Simulation summary

r2SCAN predicts that Ba2 Hf2 O12 Si3 in P2<sub>1</sub>2<sub>1</sub>2<sub>1</sub> has a B<sub>0</sub> of 76 GPa. r2SCAN predicts that Cs1 Ho2 Te3 in P-3m1 has a B<sub>0</sub> of 38 GPa. r2SCAN predicts that Ga1 Si2 Y2 in Immm has a B<sub>0</sub> of 85 GPa. r²SCAN+rVV10 gives Cu3 P1 S2 Se2 in Pmn2<sub>1</sub> a B<sub>0</sub> of 83 GPa. r²SCAN+rVV10 predicts that nitrogen trifluoride in R3m has a B<sub>0</sub> of 7 GPa. Measurements on GaP (F-43m) find a bulk modulus of 88.7 GPa. r2SCAN predicts that gallium phosphide in Cm has a B<sub>0</sub> of 75 GPa. PBEsol predicts that H1 Mo3 N4 in P3m1 has a B<sub>0</sub> of 235 GPa. PBEsol predicts that Cs1 In1 Si7 Te12 in P1 has a B<sub>0</sub> of 5 GPa. r²SCAN+rVV10 predicts that F28 H8 K10 N2 Na1 Rh1 Zn6 in P1 has a B<sub>0</sub> of 58 GPa. r2SCAN gives CmTiO<sub>3</sub> in Pnma a B<sub>0</sub> of 189 GPa. r2SCAN gives Bi1 In1 Pb4 in Amm2 a B<sub>0</sub> of 41 GPa. r²SCAN+D4 predicts that Ag(C3H4N2)2(BF4) in P-1 has a B<sub>0</sub> of 11 GPa. PBEsol gives Cu1 Se2 Zn1 in R3m a B<sub>0</sub> of 72 GPa. r2SCAN gives Si20C3 in Pm-3n a B<sub>0</sub> of 96 GPa. r2SCAN gives Ge1 K2 Pt2 in Immm a B<sub>0</sub> of 55 GPa. r2SCAN predicts that GaSiO3 in P-31m has a B<sub>0</sub> of 159 GPa. r2SCAN gives Al1 Ge2 Y2 in Immm a B<sub>0</sub> of 85 GPa. r2SCAN gives Be2 Mg1 O8 V2 in P-3 a B<sub>0</sub> of 117 GPa. r²SCAN+rVV10 predicts that Po1 S2 Sc2 in Immm has a B<sub>0</sub> of 54 GPa. r²SCAN+rVV10 gives La4 N5 Ru1 in Immm a B<sub>0</sub> of 147 GPa. r2SCAN gives B2 Ga1 O6 V1 in R-3 a B<sub>0</sub> of 211 GPa. r2SCAN gives thallium(I) iodate in R3m a B<sub>0</sub> of 28 GPa. r2SCAN gives Al2 N4 O3 Si2 W1 in P3m1 a B<sub>0</sub> of 106 GPa. r2SCAN predicts that Ni1 Os3 Sc2 in R-3m has a B<sub>0</sub> of 225 GPa. r2SCAN predicts that BiSc4Si2O4 in I4/mmm has a B<sub>0</sub> of 96 GPa. r2SCAN gives ruthenium monosilicide in Pnma a B<sub>0</sub> of 238 GPa. r²SCAN+rVV10 gives Po1 Ra1 in Fm-3m a B<sub>0</sub> of 27 GPa. r²SCAN+rVV10 predicts that Bi1 Li1 Sn1 Te3 in Imm2 has a B<sub>0</sub> of 39 GPa. r²SCAN+U gives Hf1 O14 W6 in P3 a B<sub>0</sub> of 235 GPa. r²SCAN+rVV10 gives Al2 Cu1 Na1 Te4 in I-4 a B<sub>0</sub> of 43 GPa. r2SCAN predicts that Hf8 Os7 Re1 in Pm-3m has a B<sub>0</sub> of 234 GPa. r²SCAN+U gives PtVO4 in C2/m a B<sub>0</sub> of 130 GPa.